Task: estimate the PET-MAD-S 1.6 (machine-learned potential) result for silver aluminum selenide (AgAlSe₂) in #84.
Answer: volume 29.6 Å³/atom
Experiment gives AgAlSe2 (I-42d) a volume of 23.83 Å³/atom (diffraction).

Task: estimate the HISS result for Ti₆PdPt in #200.
Answer: volume 15.8 Å³/atom

Q: What does DFT (PBEsol) give for Mo₃Al₂Si₄ in #5?
A: The volume is 13.8 Å³/atom.

Task: estimate the r2SCAN meta-GGA result for CaPtN in #131 (+4.5% biaxial strain in the (110) plane).
Answer: volume 17.6 Å³/atom

Task: estimate the DFT (PBEsol) result for A15 Mo₃Ir.
Answer: volume 15.1 Å³/atom

Task: estimate the optB86b-vdW result for YCuSn in P63mc.
Answer: volume 21.2 Å³/atom

Task: estimate the DFT (PBEsol) result for CrZrCN in R3m (remark: not the ground state).
Answer: volume 10.4 Å³/atom

Task: estimate the DFT (PBEsol) result for LiSr₂NS in #123.
Answer: volume 20.2 Å³/atom

Task: estimate the r2SCAN meta-GGA result for BSi2As in I-42d.
Answer: volume 16.2 Å³/atom

Task: estimate the SevenNet-0 (machine-learned potential) result for W₃Hg in #223.
Answer: volume 16.8 Å³/atom

Task: estimate the PET-OMAD-S (machine-learned potential) result for Ba₂HfTaO₆ in #225.
Answer: volume 13.9 Å³/atom

Task: estimate the PET-OMat-S (machine-learned potential) result for Pd₄Sn in #65.
Answer: volume 17.9 Å³/atom